Computed values

DFT (PBEsol) run on silicon dioxide [P6₂22] finished: average volume per atom = 14 A^3/atom [experiment: volume 13.23 Å³/atom (diffraction)]
PBE+D3(BJ) run on VMoS₄ [P6̄m2], ε_[11̄00] = +2%, uniaxial finished: average volume per atom = 17 A^3/atom
DFT (PBEsol) run on Al₆GaInN₈ [C2/m] finished: average volume per atom = 9 A^3/atom
DFT (PBEsol) run on AlInO₃ [R3c], (0001) in-plane biaxial strain of +0.75% finished: average volume per atom = 10 A^3/atom